First-principles data

## InAl2As3 (#156)
GW (G0W0 from LDA) results
calculated minimum vertical band gap: 0.922 eV

## HfGeSi2O8 (#156)
HSE results
calculated minimum vertical band gap: 5.856 eV

## Si2GeO6 (#5), +1.6% biaxial strain in the (010) plane
GW (G0W0 from PBE) results
calculated minimum vertical band gap: 7.813 eV

## BeCd2Se2Te (#156)
GGA-PBE results
calculated minimum vertical band gap: 0.919 eV

## CsCl-type CsH, +0.75% shear strain between [110] and [001]
GGA-PBE results
calculated minimum vertical band gap: 2.715 eV
expt.: CsH (Fm-3m): band gap = 4.4 eV (at zero pressure)

## H (I4/mmm)
HSE results
calculated minimum vertical band gap: 11.24 eV
expt.: H2 (P63/mmc): band gap = 14.5 eV (vacuum-ultraviolet absorption)

## SnZn2Te3 (P3m1), at 2 GPa
GGA-PBEsol results
calculated minimum vertical band gap: 1.041 eV

## Ba3SrSn4O12 (#25), +2.4% uniaxial strain along [100], other dimensions held
GGA-PBE results
calculated minimum vertical band gap: 1.074 eV

## ilmenite-type MnSnO3 (#148), -3% biaxial strain in the (0001) plane
HSE results
calculated minimum vertical band gap: 2.309 eV
largest local magnetic moment (spin contribution): 4.563 μB

## Sc2InAlN4 (P2/m)
HSE results
calculated minimum vertical band gap: 2.723 eV

## MgZn3O4 (#25)
LAK results
calculated minimum vertical band gap: 1.930 eV
expt.: MgZn3O4 (alloy, P63mc): band gap = 3.83 eV (film, optical absorption)

## ScCu2GaO4 (#164), -0.8% uniaxial strain along [0001]
GW (G0W0 from PBE) results
calculated minimum vertical band gap: 2.849 eV

## Cu4InGa3O8 (P-3m1)
r²SCAN results
calculated minimum vertical band gap: 1.633 eV

## NaLiCu2Se2 (#99), -1.5% uniaxial strain along [001]
r²SCAN results
calculated minimum vertical band gap: 0.929 eV

## Cs6OBr4 (#167)
GGA-PBE results
calculated minimum vertical band gap: 1.878 eV

## InGa3O6 (#146), +2% biaxial strain in the (0001) plane
GW (G0W0 from PBE) results
calculated minimum vertical band gap: 3.453 eV
expt.: In0.5Ga1.5O3 (alloy, monoclinic beta-Ga2O3 type (dominant), C2/m): band gap = 4.55 eV (film)

## In2GaAlN4 (#156), -0.5% biaxial strain in the (0001) plane
MS2 results
calculated minimum vertical band gap: 0.482 eV

## MgPbO2, freestanding sheet
GGA-PBEsol results
calculated minimum vertical band gap: 3.319 eV

## SnGeSSe, freestanding sheet, +2% uniaxial strain along a shortest lattice vector
HSE06@PBE results
calculated minimum vertical band gap: 1.534 eV

## AlB5N6 (P-62m)
GFN1-xTB (tight binding) results
remark: doubtful: it relaxed to a cell whose proportions differ from the given one's by over 8%
calculated minimum vertical band gap: 2.053 eV

## AlBP2 (#156)
GGA-PBE results
calculated minimum vertical band gap: 1.196 eV

## beta-quartz SiO2, -1.5% biaxial strain in the (0001) plane
PBE0@PBE results
calculated minimum vertical band gap: 8.339 eV
expt.: unstrained SiO2 (P42/mnm): optical gap = 8.75 eV (single crystal, 290 K, optical absorption threshold)

## wurtzite CdSe
AM05 results
calculated minimum vertical band gap: 0.697 eV
expt.: band gap = 1.74 eV (hexagonal)

## InGaS2 (R3m)
HSE06@PBE results
calculated minimum vertical band gap: 1.710 eV